When UIrGa5 in P4/mmm is calculated with HSE12+SOC, the calculated energy band gap is 0.00 eV.
We ran HSE06 on RhSb2 in P21/c (remark: doubtful: the gap is so narrow that the bands may be crossed or inverted) and found that its calculated energy band gap is 0.13 eV.
We ran HSE06 on Ba3IrO6 in C2/m and found that its calculated energy band gap is 1.66 eV.
When TaPtS4 in P2/m (under 2 GPa) is calculated with vdW-DF-cx, the calculated energy band gap is 0.00 eV.
We ran TASK on Li3ClI2 in Imm2 and found that its calculated energy band gap is 6.73 eV.
When ilmenite-type LN is calculated with HSE06, the calculated energy band gap is 5.62 eV. Experiment gives LiNbO3 (R3c) a band gap of 4.0 eV (approximate).
We ran HISS on WReS2Te2 in Cm and found that its calculated energy band gap is 0.00 eV.
When EuCu2Ga2 in P4/nmm is calculated with HSE12, the calculated energy band gap is 0.00 eV.
When ordered Zr1.5Ti1.5Pb in P-6m2 is calculated with r2SCAN, the calculated energy band gap is 0.00 eV.
When LaCoInGaBi in P-1 (Pmmm order) is calculated with HSE06, the calculated energy band gap is 0.00 eV.
We ran PBEsol+SOC on VMnCoNi in Pmmm (remark: doubtful) and found that its calculated energy band gap is 0.00 eV.
We ran PBEsol on Hf2CAs in P63/mmc (+1% isotropic strain within the (0001) plane) and found that its calculated energy band gap is 0.00 eV.
We ran HSE06 on Ir3Co4 in R3m and found that its calculated energy band gap is 0.00 eV.
When HgSnBi in I4mm (on the lattice of InSnBi) is calculated with HSE06, the calculated energy band gap is 0.00 eV.
We ran PBEsol on copper aluminum telluride in I-42d (+1.5% isotropic strain within the (001) plane) and found that its calculated energy band gap is 1.05 eV. Experimentally, unstrained CuAlTe2 (I-42d) has a band gap of 2.18 eV (single crystal, 80 K, absorption edge from transmission and reflection).
We ran HSE06+D3 on C10H8N2 in P21/c (+1% uniaxial strain along [001]) and found that its calculated energy band gap is 4.22 eV.